DFT results

Within r²SCAN+rVV10, ZrMoO5 (C2221) is found to have an atomic volume of 13 Å³/atom.

Within r²SCAN+rVV10, LiZn3Sc2S6 (P3m1, no. 156) is found to have a ΔH_f of -1.5 eV/atom.

ScZn2Ga (Cmc21, no. 36) was studied in DFT (r2SCAN), where its total magnetic moment per atom equals 0.0 μB/atom.

Within r²SCAN+rVV10, BiMoS3 (P1, no. 1) is found to have a ρ of 5.88 g/cm³, a decomposition energy (negative if stable) of 42 meV/atom, an E_coh of 4.26 eV/atom and a total DOS at the Fermi energy of 0.03 per eV per atom.

Within hybrid DFT (HSE06), Lu3Be2Si3 (Cmcm, no. 63) is found to have a HSE06 bulk modulus of 97 GPa, a shear modulus calculated with the HSE06 hybrid functional of 73 GPa and an E (HSE06) of 175 GPa.

Na5Cd2InZr2O10 (C2, no. 5) was studied in hybrid DFT (HSE06), where its calculated bandgap equals 4.0 eV.

Cd3Co3Fe2O12 (Ia-3d, no. 230) was studied in r²SCAN+U, where its incompressibility equals 137 GPa.

Within DFT (r2SCAN), a (11-20) slab of SrYMgZr2N5 (R3m, no. 160) is found to have a surface energy per unit area of 2.0 J/m².

BaCuZnF7 (P21/c, no. 14) was studied in DFT (r2SCAN), where its largest site-resolved magnetic moment equals 1.20 μB, its μ_0M equals 0.00 T and its energy of the lowest non-ferromagnetic order relative to the ferromagnetic state equals -3.4 meV per magnetic atom.

Within r²SCAN+rVV10, Cu2NiWS5 (P3) is found to have a ΔH_f of -0.5 eV/atom.

BaLaO2 (P-3m1, no. 164) was studied in DFT (r2SCAN), where its ΔH_f equals -3.0 eV/atom.

A (20-1) slab of Tl2Sn2S3 (C2/c, no. 15) was studied in r²SCAN+rVV10, where its surface energy per unit area equals 0.3 J/m².

Within DFT (r2SCAN), PtTh3H4O4 (P4/mmm, no. 123) (remark: the magnetic order is undecided) is found to have a total magnetic moment per atom of 0.1 μB/atom.

Within hybrid DFT (HSE06), Tl2RaGeTe4 (I-42m, no. 121) is found to have a calculated minimum vertical gap between the valence and conduction bands of 1.07 eV.

Zr2GeO6 (C2/c, no. 15) was studied in r²SCAN+rVV10, where its total magnetic moment per atom equals 0.0 μB/atom.

Within DFT (r2SCAN), a (103) slab of Ni2Pd2Cu (I4/mmm, no. 139) is found to have a vacuum work function of 4.6 eV.

Within r²SCAN+rVV10, ZnHfRuO6 (Pbcn, no. 60) is found to have a ΔH_f of -2.0 eV/atom.

Within r²SCAN+rVV10, Ni3InP5 (P2/m, no. 10) (nonmagnetic calculation) is found to have an atomic volume of 15 Å³/atom.

lithium bromide (P63/mmc, no. 194) was studied in r²SCAN+rVV10, where its atomic volume equals 20 Å³/atom. In the lab, LiBr (Fm-3m) shows a volume of 20.81 Å³/atom (diffraction).

Within DFT-LDA, CuNiF7 (P-1) (compare: mixture) is found to have a V_LDA of 10.93 Å³/atom, a formation energy in the local density approximation of -1.467 eV/atom and a maximum local magnetic moment (LDA) of 0.84 μB.

Ca3LaNi2Co2N4 (Cmm2, no. 35) was studied in DFT (PBEsol) (remark: the magnetic order is undecided), where its largest site-resolved magnetic moment equals 0.30 μB, its μ_0M equals 0.00 T, its absolute spin polarisation at the Fermi level equals 0.00 % and its energy of the lowest non-ferromagnetic order relative to the ferromagnetic state equals -1 meV per magnetic atom.

ZrTi3Mo2Fe12 (P-62m) was studied in DFT (r2SCAN), where its ρ equals 7.50 g/cm³, its decomposition energy (negative if stable) equals 80 meV/atom, its E_coh equals 4.90 eV/atom and its total DOS at the Fermi energy equals 0.67 per eV per atom.

Within r²SCAN+rVV10, ScAsS3 (P-1) (no spin) is found to have a ρ of 3.11 g/cm³ and an E_coh of 4.38 eV/atom.

NaLiO2 (Cmme) was studied in DFT (r2SCAN), where its ΔH_f equals -1.3 eV/atom.

Within r²SCAN+rVV10, GeSb2Se5 (P-1, no. 2) is found to have an atomic volume of 30 Å³/atom.

Within hybrid DFT (HSE06), Cs8CrAs14O4 (C2, no. 5) is found to have a calculated bandgap of 1.1 eV.

BaSr2MoSe6 (I41/acd, no. 142) was studied in DFT (r2SCAN), where its calculated bandgap equals 1.0 eV.

Sr2CrRuO6 (Fm-3m) was studied in DFT (r2SCAN), where its atomic volume equals 12 Å³/atom.

LiCd3Co4Mn8S16 (P-4m2, no. 115) was studied in DFT (r2SCAN), where its ΔH_f equals -0.9 eV/atom.

Within r²SCAN+rVV10, CdGaAsO (P63mc) is found to have a ΔH_f of -0.8 eV/atom.

Within DFT (r2SCAN), BaInAlSi (Cmcm) is found to have an atomic volume of 26 Å³/atom.

Mn2Si3O8 (P-4, no. 81) was studied in hybrid DFT (HSE06), where its calculated bandgap equals 2.3 eV.